Simulation summary

Ru2IrNi (P3m1) by DFT (PBEsol) -> density of states within about 0.2 eV of the Fermi energy 0.969 states/eV per atom, avg. Fermi velocity vF 4.099 10⁵ m/s
Li4Sb3Br3 (Cm) by DFT (PBEsol) -> lattice parameter a 6.628 Å, length of lattice vector b 7.004 Å, c-axis lattice parameter 12.28 Å, volumetric mass density 3.776 g/cm^3, average nearest-neighbour interatomic distance 2.612 Å, β angle of the conventional unit cell 102.5 degrees
TaWSe4, ultrathin sheet by DFT (PBEsol) -> ΔEf -0.68 eV atom⁻¹
ZrGe2 (Cmcm), ε_[100] = +1.2%, uniaxial by DFT (PBEsol) -> lattice parameter a 3.838 Å, length of lattice vector b 14.82 Å, c-axis lattice parameter 3.757 Å, volumetric mass density 7.348 g/cm^3, average nearest-neighbour interatomic distance 2.682 Å, distance from zirconium to the closest atom in its first coordination shell 2.763 Å; vs experiment: ZrGe2 (Cmcm): a = 3.789, b = 14.975, c = 3.761 Å (cell quoted from the structure determination in Acta Cryst. 10, on the paper's own axes)
Nb4Co7Cu (P2/m), ε_[001] = +0.5%, uniaxial by DFT (PBE) -> calculated bandgap 0.00 eV
ordered HfS1.75Se0.25 (P3m1), -0.75% isotropic strain within the (0001) plane by HSE06@PBE -> calculated bandgap 1.53 eV
TaNbCN (R-3m), R-3m-ordered, unlike-pair fraction 12% by PET-MAD-S 1.6 (machine-learned potential) -> E_rel (reference: R-3m ordering, 25% unlike pairs) 3.386 meV atom⁻¹
PbTiO2Te (I4mm), at 20 GPa by PET-OMAD-S (machine-learned potential) -> volume 14.6 Å³/atom
BaNi9Si4 (I4/mcm) by DFT (PBE) -> maximum spin magnetic moment on a single atom 0.000 Bohr magnetons
C15 YFe2 (Fd-3m), -4.5% isotropic strain within the (111) plane by CHGNet 0.3.0 (machine-learned potential) -> volume 15.4 Å³/atom
ordered W0.75Mo0.25SeTe0.75S0.25 (Pm), +1.12% shear deformation between [100] and [010] by HSE06 hybrid DFT -> calculated bandgap 1.12 eV
Ga2PCl (P3m1) by revTPSS -> calculated bandgap 0.00 eV
IrNiSi4 (R-3m) by MACE-MPA-0 (machine-learned potential) -> lowest Γ-point phonon frequency excluding acoustic modes (imaginary reported as negative) 53.07 cm-1
Co2NiSi6 (P-3m1), at 4 GPa by r2SCAN meta-GGA -> volume 12.3 Å³/atom
RhAuPb4 (I422), ε_[110] = -1.6%, uniaxial by DFT (PBEsol) -> density of states within about 0.2 eV of the Fermi energy 0.510 states/eV per atom, E_strain 1.232 meV atom⁻¹, longitudinal stress in uniaxial tension (+) or compression (−) -1.086 GPa
HfSiO4 (Fmmm), +1.2% isotropic strain within the (100) plane by DFT (PBEsol) (remark: doubtful) -> hole effective mass mh* harmonically averaged over directions 1.691 m₀
cubic perovskite CsCaCl3, ε_biax = +3% in the (110) plane, all other strains zero by r2SCAN+rVV10 -> calculated minimum direct band gap 6.094 eV
VSnS2Se2 (P3m1) by DFT (PBEsol) -> density of states within about 0.2 eV of the Fermi energy 0.378 states/eV per atom, degree of spin polarisation around EF 75.58 %, maximum spin magnetic moment on a single atom 1.130 Bohr magnetons
InGaAlP3 (P3m1), +3.6% shear deformation between [1-100] and [0001] by DFT (PBE) -> hole effective mass mh* harmonically averaged over directions 0.252 m₀, E_strain 3.373 meV atom⁻¹, shearing stress 1.337 GPa
Ti3AlC2 MAX phase by DFT (PBE) -> density of states within about 0.4 eV of the Fermi energy 0.320 states/eV per atom
ordered Ga0.8Al0.2N (R-3m) by DFT (PBEsol) -> volume 9.2 Å³/atom
ordered WReSe3.5Te0.5 (Pm) by r2SCAN+rVV10 (remark: doubtful: it includes the strain energy of another functional's geometry) -> ΔEf -0.37 eV atom⁻¹
Ga2AlN3 (P3m1) by RPBE -> calculated bandgap 2.27 eV; vs experiment: Ga2AlN3 (alloy, P63mc): band gap 4.09 eV (film, photoluminescence peak)
MnFeCo2Ni4 (Pmm2), ε_[100] = -1%, uniaxial by DFT (PBE) -> lattice parameter a 3.539 Å, length of lattice vector b 5.015 Å, c-axis lattice parameter 5.043 Å, volumetric mass density 8.598 g/cm^3, average nearest-neighbour interatomic distance 2.490 Å, distance from cobalt to the closest atom in its first coordination shell 2.476 Å